Volume: theory against experiment

### MnCrO4 (Cmcm)
| source | value | notes |
|---|---|---|
| DFT (PBE) | 12.42 Å³/atom | calculated |
| r2SCAN+U | 12.66 Å³/atom | calculated |
| r2SCAN+rVV10 | 11.82 Å³/atom | calculated |
| PBE+U | 13.6 Å³/atom | calculated |
| r2SCAN meta-GGA | 12.2 Å³/atom | calculated |
| lab | 12.84 Å³/atom | 298 K, diffraction |

### DyFe2Ge2 (I4/mmm)
| source | value | notes |
|---|---|---|
| DFT (PBE) | 16.23 Å³/atom | calculated |
| r2SCAN meta-GGA | 16.58 Å³/atom | calculated |
| lab | 16.36 Å³/atom | diffraction |

### C9H3N3 (P21)
| source | value | notes |
|---|---|---|
| r2SCAN+rVV10 | 12.77 Å³/atom | calculated |
| lab | 13.63 Å³/atom | 293 K, diffraction |
| lab | 13.44 Å³/atom | 173 K, diffraction |

### TlS (I4/mcm)
| source | value | notes |
|---|---|---|
| DFT (PBE) | 27.88 Å³/atom | calculated |
| lab | 25.76 Å³/atom | diffraction |

### Rb6Si2O7 (P21/c)
| source | value | notes |
|---|---|---|
| r2SCAN meta-GGA | 19.1 Å³/atom | calculated |
| lab | 18.53 Å³/atom | diffraction |

### cubic KZnF3
| source | value | notes |
|---|---|---|
| HSE06 hybrid DFT | 13.57 Å³/atom | calculated |
| B3LYP | 13.85 Å³/atom | calculated |
| RPBE | 14.75 Å³/atom | calculated |
| rSCAN | 13.15 Å³/atom | calculated |
| r2SCAN+D3(BJ) | 13.11 Å³/atom | calculated |
| DFT-LDA | 12.57 Å³/atom | calculated |
| DFT (PBEsol) | 13.31 Å³/atom | calculated |
| DFT (PBE) | 14.02 Å³/atom | calculated |
| lab | 13.29 Å³/atom | diffraction |

### CuP2O6 (C2/c)
| source | value | notes |
|---|---|---|
| r2SCAN+U+rVV10 | 11.64 Å³/atom | calculated |
| r2SCAN meta-GGA | 11.96 Å³/atom | calculated |
| lab | 11.86 Å³/atom | diffraction |

### Na2Mg2P3O9N (P213)
| source | value | notes |
|---|---|---|
| r2SCAN meta-GGA | 11.6 Å³/atom | calculated |
| lab | 11.62 Å³/atom | 300 K, diffraction |